r2SCAN run on GePbSe4Zn [I-4, #82] finished: harmonic mean of the directional hole effective masses = 0.926 m₀
LDA run on Al3Ni2Rh [P-3m1, #164] finished: mean atomic volume = 12.0 A^3/atom
PBEsol run on GeSn2Te3 [P-3m1, #164], +1% equibiaxial strain in (0001) finished: mean atomic volume = 29.5 A^3/atom
r²SCAN+rVV10 run on WMoCo6 [P-6m2], +3% uniaxial strain along [11-20] finished: density of states within about 0.2 eV of the Fermi energy = 0.695 states/eV per atom, spin polarization P close to the Fermi level = 25.46 %, maximum local spin moment = 0.913 μ_B
r2SCAN run on CaCdMn2Bi4 [Pmm2] finished: mean atomic volume = 27.8 A^3/atom
HSE06 run on AgCrTe2 [R3m] finished: maximum local spin moment = 3.319 μ_B
PET-OMat-S (machine-learned potential) run on SiSn [P2_1, #4] finished: elastic Debye temperature θ_D = 256.2 K
PBEsol run on cubic perovskite BaGeO3 [Pm-3m, #221], relaxed from C2/m finished: energy relative to the Pm-3m phase = 0.07 meV atom⁻¹
PBE run on CoGeHo2Si3 [Cmcm, #63] finished: a-axis lattice constant = 3.828 Å, cell parameter along the b axis = 35.75 Å, unit-cell parameter c = 3.811 Å
PBE run on C2MoSi [R3m, #160], +1.2% equibiaxial strain in (10-10) finished: density of states within about 0.2 eV of the Fermi energy = 0.408 states/eV per atom, average band velocity magnitude at E_F = 2.994 10⁵ m/s, strain-induced change in total energy = 4.195 meV atom⁻¹, mean biaxial stress (tension positive) = 4.781 GPa
HSE06 run on NiO2Zn [P1, #1] finished: magnetization M = 0.00 μB/atom
PBE run on L10 PtZn [P4/mmm, #123], P = 9 GPa finished: minimum optical phonon frequency ω_min at the Γ point (imaginary modes negative) = 167.5 cm-1
PBE+D3(BJ) run on CF3RbSe [P2_1/c, #14] finished: CBM effective mass = 0.48 m₀
PET-OMAD-S (machine-learned potential) run on MoN2V [P4/mmm, #123] finished: minimum optical phonon frequency ω_min at the Γ point (imaginary modes negative) = -358.9 cm-1
PBEsol run on InAlP2 [P-4m2], +1.6% uniaxial strain along [001] finished: minimum optical phonon frequency ω_min at the Γ point (imaginary modes negative) = 97.31 cm-1, ⟨ε_∞⟩ = 9.579
PET-MAD-S 1.6 (machine-learned potential) run on rhombohedral LaAlO3 [R-3c] finished: mean atomic volume = 10.8 A^3/atom; vs experimental value: volume = 10.85 Å³/atom (diffraction)